{"formula": "CsVS₂", "sg": "C2/c", "xc": "DFT (r2SCAN)", "computed smallest direct gap [eV]": 0.573}
{"formula": "CdZnSe₂", "sg": "Pmc2₁", "xc": "hybrid DFT (HSE06)", "computed smallest direct gap [eV]": 1.883, "lab value": "CdZnSe2 (alloy, F-43m): band gap 2.1 eV (experimental value quoted from Adachi's 2009 compilation)"}
{"formula": "RbLaAu₂Br₆", "sg": "R3", "xc": "GW (G0W0 from HSE06)", "computed smallest direct gap [eV]": 1.687}
{"formula": "antimony sulfoiodide (SbSI)", "sg": "P3m1", "xc": "r2SCAN0", "computed smallest direct gap [eV]": 2.906, "lab value": "SbSI (phase not stated): smallest direct gap 2.03 eV (thermoabsorption)"}
{"formula": "aluminum arsenate (AlAsO₄)", "sg": "I4̄", "case": "+3% biaxial strain in the (001) plane", "xc": "DFT (r2SCAN)", "computed smallest direct gap [eV]": 5.194}
{"formula": "Au₂InGaTe₄", "sg": "I4̄2m", "case": "on the lattice of Ag2InGaTe4", "xc": "HISS", "computed smallest direct gap [eV]": 0.186}
{"formula": "InGa2AlSb4", "sg": "R3m", "xc": "HISS", "computed smallest direct gap [eV]": 0.823}
{"formula": "ScGaAl₂O₆", "sg": "R3m", "xc": "DFT (r2SCAN)", "computed smallest direct gap [eV]": 3.850}